DFT results

When Fe3Au2 in P4/mmm, #123 (at the lattice parameters of Fe3Ni2) is calculated with DFT (LDA), the density of states within about 0.2 eV of the Fermi level is 1.069 states/eV per atom, the spin polarisation near the Fermi level is -27.18 % and the largest spin moment on one atom is 2.330 μB. We ran DFT-r2SCAN on TiCr4Mo2 in R-3m, #166 and found that its density is 8.041 g/cm³, its mean distance to the nearest neighbour is 2.498 Å, its lattice constant a is 4.200 Å, its lattice constant c is 18.16 Å and its mean distance from the Ti site to its 8 nearest neighbours is 2.616 Å. We ran HLE17 on Ga2STe2 in Imm2, #44 (ε_biax = -1.5% in the (100) plane) and found that its hole mass (harmonic mean over directions) is 0.386 m_e. We ran PET-MAD-S 1.6 (machine-learned potential) on YIn2AlAs4 in I4/mmm, #139 and found that its shear modulus (Hill average) is 31.96 GPa, its Young's modulus (Hill average) is 83.99 GPa, its elastic constant C11 is 142.3 GPa, its elastic constant C12 is 38.75 GPa, its elastic constant C13 is 40.71 GPa and its elastic constant C33 is 152.2 GPa. When In4ZrTe4 in P-1, #2 (uniaxial strain ε = +2% along [001]) is calculated with PET-OMAD-S+D3(BJ) (machine-learned potential), the volume is 27.9 Å³ per atom. When PbH3BrClF in Pnma is calculated with r²SCAN+D3(BJ), the volume is 21.0 Å³ per atom. When In3Ga3N3PAs2 in P1, #1 (external pressure of 4.5 GPa) is calculated with r²SCAN-L, the density of states within about 0.4 eV of the Fermi level is 0.148 states/eV per atom. We ran PBEsol+DMFT on CoNi2Pd in P4/mmm, #123 and found that its largest lasting moment of a d shell in the paramagnet is 1.363 μB, its largest instantaneous moment of a d shell is 1.791 μB and its mass enhancement of the quasiparticles is 2.906. When IAtCl2 in P-1, #2 is calculated with HSE06+D3(BJ), the formation energy is -0.37 eV per atom. We ran DFT-HSE06 on BaSrPbF6 in Imm2 (+1% uniaxial strain along [100]) and found that its lattice constant a is 4.285 Å, its lattice constant b is 5.977 Å, its lattice constant c is 12.64 Å, its density is 5.605 g/cm³, its mean distance to the nearest neighbour is 2.540 Å and its shortest distance from Sr to its first shell of neighbours is 2.519 Å. We ran r²SCAN+D3(BJ) on C2H6Br5SeTa in Cmc21, #36 and found that its longest distance from C to its first shell of neighbours is 1.088 Å. We ran DFT-PBEsol on MnFeCo4Ga2 in R3m (+2.4% biaxial strain in the (11-20) plane) and found that its strain normal to the (11-20) plane is -1.645 %. We ran PET-OMAD-S (machine-learned potential) on AlSb in Cmcm, #63 and found that its energy relative to the Cm structure is -144.1 meV/atom. When pyrochlore Bi2Sn2O7 in Fd-3m, #227 (uniaxial strain ε = +2% along [110]) is calculated with revTPSS, the onset of strong absorption (10 per μm) is 3.513 eV, the reflectance at 589 nm is 19.57 %, the refractive index at 589 nm is 2.587, the extinction coefficient at 589 nm is 0.000, the refractive index at 193 nm is 1.769 and the extinction coefficient at 193 nm is 1.892. When MnTiF6 in R-3, #148 is calculated with DFT-r2SCAN (remark: doubtful), the electron effective mass is 4.71 electron masses. When ruthenocene (C10H10Ru) (under +1.5% shear between [100] and [001]) is calculated with HSE06+D3, the calculated band gap is 5.18 eV. When Pd7In in I4/mmm (-4.5% uniaxial strain along [001], other dimensions held) is calculated with DFT-PBEsol, the density of states within about 0.2 eV of the Fermi level is 1.208 states/eV per atom and the uniaxial stress, positive in tension is -11.83 GPa. When Ta3B2 in P4/mbm, #127 (uniaxial strain ε = +1% along [100]) is calculated with DFT-r2SCAN, the volume is 12.7 Å³ per atom. When K2Li4LuScSb4 in C2/m, #12 is calculated with DFT-HSE06, the lattice constant a is 18.88 Å, the lattice constant b is 4.627 Å, the lattice constant c is 8.012 Å, the density is 4.259 g/cm³, the mean distance to the nearest neighbour is 2.904 Å and the β of the conventional cell is 115.1 °. We ran r²SCAN+D3(BJ) on RhSeSO8 in Cm, #8 (external pressure of 2 GPa) and found that its reflectance at 589 nm is 12.62 %, its refractive index at 589 nm is 2.084, its extinction coefficient at 589 nm is 0.171, its refractive index at 193 nm is 1.572 and its extinction coefficient at 193 nm is 0.882. When Sc4SSeTe4 in Cm is calculated with r²SCAN+D3(BJ), the volume is 27.5 Å³ per atom. When RbBeP in P63/mmc, #194 is calculated with DFT-PBEsol, the formation energy is -0.38 eV per atom. When ordered Hg0.6Zn0.4Se0.2Te0.1S0.7 in Pm, #6 is calculated with DFT-r2SCAN, the mean distance from the Hg site to its 4 nearest neighbours is 2.607 Å. We ran r²SCAN+D3(BJ) on C5BCl2MnO5 in Fdd2, #43 (external pressure of 1 GPa) and found that its volume is 15.4 Å³ per atom. When C5BCl2MnO5 (Fdd2) at ambient pressure is measured, the volume is 17.30 Å³/atom (173 K, diffraction). When Rh2Ir4In7Sn in Pm, #6 is calculated with DFT-HSE06, the volume is 20.4 Å³ per atom. We ran DFT-r2SCAN on WGe2 in P6222, #180 and found that its formation energy is 0.22 eV per atom. We ran HSE06+D3 on C3H4I2O2 in P21/c (at 1.5 GPa) and found that its calculated smallest direct gap is 3.728 eV. We ran PET-OMAD-S (machine-learned potential) on CaAl2P2 in R-3m and found that its lowest optical phonon at the zone centre (negative if imaginary) is 119.0 cm⁻¹. We ran DFT-PBEsol on ScTiP2 in R-3m, #166 (remark: without LO-TO splitting) and found that its highest zone-center phonon is 379 cm⁻¹. We ran r²SCAN+D3(BJ) on C8H7ClO2Ru in P-1, #2 (remark: doubtful: the cell isn't fully relaxed) and found that its calculated band gap is 2.94 eV. When VIn4 in Im-3m, #229 is calculated with DFT (LDA), the magnetic moment is 0.08 μB per atom. When SeF6 in Im-3m, #229 (external pressure of 6 GPa) is calculated with vdW-DF, the volume is 13.7 Å³ per atom.